{"compound": "Ga2AlP2As (11-20)", "space_group": "P3m1", "system": "3.9 Å thick film", "method": "RPBE", "electron affinity [eV]": 3.44}
{"compound": "TaWGe2Si2 (010)", "space_group": "Amm2", "system": "9.3 Å thick film", "method": "DFT-r2SCAN", "remark": "doubtful: it includes the strain energy of another functional's geometry", "surface energy [J/m2]": 2.05}
{"compound": "InSb", "system": "film, in (110) orientation,, thickness ≈ 9 Å, As substituted for the outermost Sb", "method": "DFT-PBEsol", "calculated band gap [eV]": 0.63}
{"compound": "Si4Ge2CSn", "space_group": "Pm", "method": "PET-MAD-S 1.6 (machine-learned potential)", "bulk modulus [GPa]": 82}
{"compound": "In2NP", "space_group": "R3m", "method": "DFT-PBEsol", "lattice constant a [Å]": 3.820, "lattice constant c [Å]": 19.16, "density [g/cm³]": 5.650, "mean distance to the nearest neighbour [Å]": 2.268, "shortest distance between two atoms [Å]": 2.165}
{"compound": "hexagonal CdTe (11-20)", "space_group": "P6_3mc", "system": "6.9 Å thick film", "method": "PBEsol+D3", "ionization potential [eV]": 5.38, "experimental value": "CdTe (F-43m): ionisation energy 5.9 eV (photoemission threshold)"}
{"compound": "NiSi", "space_group": "Pmmn", "system": "Pt_Ni, 1 of 16 replaced", "method": "SevenNet-0 (machine-learned potential)", "remark": "doubtful: it relaxed to a cell whose proportions differ from the given one's by over 8%", "substitution energy [eV]": 0.00}
{"compound": "W2S3Se", "space_group": "P3m1", "system": "neutral Se-on-W antisite (next to 6 S), 24-atom cell", "method": "HSE06@PBE", "calculated widest gap near the Fermi level [eV]": 0.590}
{"compound": "AlB2-type YB2", "space_group": "P6/mmm", "system": "-1% biaxial strain in the (0001) plane", "method": "LDA (VWN)", "density of states within about 0.4 eV of the Fermi level [states/eV per atom]": 0.366}
{"compound": "Pb2Sn4S3Se3", "space_group": "Pm", "system": "Bi substituting for Se (site 1 of 3), 1 in 6", "method": "DFT-PBEsol", "substitution energy [eV]": 1.75}
{"compound": "AgTaS3", "space_group": "Cmcm", "system": "P_S (4-fold site), x_P = 8.33%", "method": "DFT-PBE", "lattice constant a [Å]": 3.366, "lattice constant b [Å]": 14.40, "lattice constant c [Å]": 7.751, "mean distance from the doped site to its 4 nearest neighbours [Å]": 2.495, "change in volume per atom [%]": -0.558}
{"compound": "Mo2SSe3", "space_group": "C2/m", "system": "two-dimensional crystal, 1-layer-thick film", "method": "PBE0@PBE", "calculated smallest direct gap [eV]": 2.815}
{"compound": "SnPtS4", "space_group": "C2/m", "system": "two-dimensional crystal, 1-layer-thick film", "method": "PBE+D3(BJ)", "ionization potential [eV]": 6.26}
{"compound": "low cristobalite (SiO2)", "method": "non-SCC DFTB (tight binding)", "volume [Å³/atom]": 13.5, "experimental value": "volume 14.40 Å³/atom (338 K, diffraction)"}
{"compound": "Sn2AuAg4In5", "space_group": "Cm", "method": "SCAN", "remark": "doubtful: it includes the strain energy of another functional's geometry", "energy of mixing from Au3Ag4In5 and Sn3Ag4In5 in the Cm structure [meV/atom]": 30.15}
{"compound": "TiSiC2", "space_group": "R3m", "system": "neutral V_Ti, 28-atom supercell", "method": "DFT-PBEsol", "mean outward shift of the defect site's first shell of neighbours [Å]": 0.034, "largest shift of a host atom [Å]": 0.204}